Calculated properties

Within r2SCAN+SOC, a (10-10)-oriented PtAg5 surface [P-62m, #189] (film 4.3 angstroms in thickness) is found to have a work function Φ of 4.38 eV.
The (11-20) surface of LaScO3 [P-6m2] (14.8 Å film) was studied in DFT-r2SCAN, where its calculated electronic band gap equals 1.08 eV. In the lab, bulk LaScO3 (Pnma) shows a band gap of 6.0 eV (onset of optical conductivity).
A substitutional As impurity at the Al site in γ-titanium monoaluminide (1 out of 16) was studied in DFT (LDA), where its density of states within about 0.4 eV of the Fermi energy equals 0.869 states/eV per atom.
A neutral Cr monovacancy in CrAl [P4/nmm, #129] (simulation box of 32 atoms) was studied in PBEsol+DMFT, where its maximum PM-phase persistent d-shell moment equals 0.476 Bohr magnetons and its max. instantaneous d moment equals 2.105 Bohr magnetons.
Ta2Mo5 [R-3m, #166] was studied in EAM (force field) (remark: without LO-TO splitting), where its highest optical phonon frequency at Γ equals 242 cm^-1.
Within DFT-HSE06, Ba2SrCaSeS3 [Pm, #6] is found to have a hole conductivity effective mass (directional harmonic mean) of 0.535 mₑ and a Ba2SrCaSe4–Ba2SrCaS4 mixing energy (P2/m endmembers as reference) of 3.784 meV per atom.
Within OFR2, a neutral Ni-on-Cu antisite (site 1 of 2) in Zr2RhNiCu2In2 [P-4m2, #115] (32-atom supercell, referenced to the pure elements) (remark: doubtful: it includes the strain energy of another functional's geometry) is found to have an E_f of -0.33 eV.
Within OFR2, a substitutional P impurity at the C site in Ti2CO [I4_1/amd, #141] (1 out of 8) is found to have a density of states within about 0.4 eV of the Fermi energy of 0.410 states/eV per atom.
Within r2SCAN-L, SrPbHf2O6 [Imm2, #44] is found to have a calculated maximum bandgap in the neighbourhood of the Fermi energy of 3.781 eV and a calculated highest occupied to lowest unoccupied eigenvalue gap of 3.781 eV.
A neutral Co-on-Pd antisite in TiCoPdGa [I-4m2, #119] (simulation box of 32 atoms) was studied in HSEsol (remark: doubtful: the average over energy may be far from the value at the Fermi level itself, and can even change the other way), where its density of states within about 0.4 eV of the Fermi energy equals 0.219 states/eV per atom.
Within DFT (LDA), a (11-20)-oriented CaMgAu2 surface [R-3m, #166] (film 11.6 angstroms in thickness) is found to have a density of states within about 0.2 eV of the Fermi energy of 0.396 states/eV per atom.
a (11-20)-oriented Rb4BeP2 surface [R-3m, #166] (film 14.4 angstroms in thickness) was studied in DFT-HSE06, where its conduction band minimum below the vacuum level equals 1.77 eV.